Within PBEsol, Br_{S} (site 1 of 3) in a sheet of Pt4SeS7 (1 in 21) (remark: doubtful) is found to have a work function of 4.91 eV. Within PBE, the (100) NbTaN2 surface [Imm2] (7.3 Å film) is found to have a work function of 3.79 eV. Within LDA, α-Zr is found to have a volume of 21.8 Å³/atom. In the lab, it shows a volume of 23.28 Å³/atom (diffraction). Within r2SCAN+rVV10, a neutral S vacancy (next to 3 Sc) in ScVS2Se2 [P3m1] (24-atom cell) is found to have a density of states within about 0.4 eV of the Fermi level of 0.294 states/eV per atom, a spin polarisation near the Fermi level of 10.47 %, a net spin moment of the cell of 3.716 μB and a largest spin moment on one atom of 0.973 μB. Within PBE, H_{i}^{0} in W5HfN6 [P-31m] (36-atom cell) is found to have a density of states within about 0.4 eV of the Fermi level of 0.406 states/eV per atom. Within PBE, the (11-20) AlBAs2 surface [R3m] (9.3 Å film) is found to have an electron affinity of 4.48 eV. Within HSE06, CsHClF [Ima2] is found to have a calculated band gap of 6.63 eV. Within PW91, a (100) film of Ni3Pd2 (about 7 Å thick ({211} on the underlying cubic axes), with Au for the outermost Pd) is found to have a work function of 5.05 eV.